Calculated properties

monoclinic In4N2PAs in Cm, #8
functional: r²SCAN
unit-cell edge length a: 13.13 angstrom
length of lattice vector b: 3.855 angstrom
unit-cell parameter c: 6.712 angstrom
ρ: 5.881 g/cm^3
avg. NN distance rNN: 2.284 angstrom
lattice angle β of the conventional cell: 99.64 deg

β-bismuth tetratitanate, +1% uniaxial strain parallel to [010]
functional: HSE
unit-cell edge length a: 14.67 angstrom
length of lattice vector b: 3.798 angstrom
unit-cell parameter c: 10.11 angstrom
ρ: 6.312 g/cm^3
avg. NN distance rNN: 1.936 angstrom
minimum distance from Ti to its nearest neighbors: 1.783 angstrom
experimental value: unstrained Bi2Ti4O11 (C2/c): density 6.1 g/cm³ (single crystal, pycnometric)

coesite (silicon dioxide), -1% (010) biaxial strain
functional: r²SCAN
unit-cell edge length a: 7.077 angstrom
length of lattice vector b: 12.45 angstrom
unit-cell parameter c: 7.063 angstrom
ρ: 2.949 g/cm^3
avg. NN distance rNN: 1.608 angstrom
minimum distance from Si to its nearest neighbors: 1.597 angstrom
experimental value: SiO2 (C2/c): a = 7.146, b = 12.392, c = 7.178 Å (single crystal, single-crystal X-ray diffraction, on the paper's own axes); unstrained SiO2 (α tridymite, C2/c): density 2270 kg/m³

monoclinic Ba4Y3LuO10 in Cm, #8, -2% (010) biaxial strain
functional: r²SCAN
unit-cell edge length a: 8.753 angstrom
length of lattice vector b: 16.94 angstrom
unit-cell parameter c: 6.094 angstrom
ρ: 5.891 g/cm^3
avg. NN distance rNN: 2.255 angstrom
minimum distance from Ba to its nearest neighbors: 2.644 angstrom